| Compound | Space group | System | Method | Calculated largest gap near E_F [eV] | Calculated energy separation between the highest filled and lowest empty states [eV] | experimental value |
|---|---|---|---|---|---|---|
| GaAl₂N₃ | P3̄m1 | neutral nitrogen vacancy (next to 3 Al and 3 Ga), 24-atom host supercell | HSE06 | 1.603 | 0.000 | GaAl2N3 (alloy, P63mc): band gap 4.87 eV (film, optical transmittance and reflectance) |
| AgZn₂InSe₄ | P1 | magnesium-for-indium substitution, 1 out of 4 | r²SCAN | 0.643 | 0.000 | - |
| Cd₆SSe₄Te | P3m1 | - | HSE06 | 0.766 | 0.766 | - |
| rock-salt silver chloride | - | - | HSE03 | 2.188 | 2.188 | band gap 3.2 eV (indirect) |
| Li3TaO4 | Pmn21 | neutral Ta interstitial, 32-atom cell | RPBE | 2.954 | 0.381 | undoped Li3TaO4 (alloy, Fm-3m): band gap 4.65 eV |
| magnesium metagermanate | C2/m | neutral oxygen vacancy (site 3 of 3), 30-atom host supercell | B3LYP | 3.991 | 3.991 | undoped MgGeO3 (Pbca): optical gap 5.68 eV (polycrystal, 295 K, diffuse reflectance) |
| β-lithium phosphate | - | neutral oxygen vacancy (site 1 of 3), 32-atom host supercell | HSE06@PBE | 5.760 | 5.760 | undoped Li3PO4 (Pnma): optical gap 8.37 eV (single crystal, 78 K, optical absorption edge at K = 100 cm-1) |
| B₃N₂P | Cm | germanium-for-boron substitution (site 4 of 6), 1 out of 18 | r²SCAN | 0.671 | 0.000 | - |